First-principles data

Calculations on HfSnGeSiO<sub>8</sub> (P-1, #2) with DFT (LDA) yield an atomic volume of 10.2 Å3/atom.
With DFT (PBE), we obtain for CdI2-type PdTe<sub>2</sub> an atomic volume of 25.3 Å3/atom. Experimentally, it has a volume of 23.90 Å³/atom (113 K, diffraction).
Calculations on Y<sub>2</sub>InAlO<sub>6</sub> (R3, #146) with DFT (LDA) yield an atomic volume of 11.9 Å3/atom.
With DFT (PBE), we obtain for Ti<sub>2</sub>SiGe (Pmmm, #47) an atomic volume of 15.5 Å3/atom.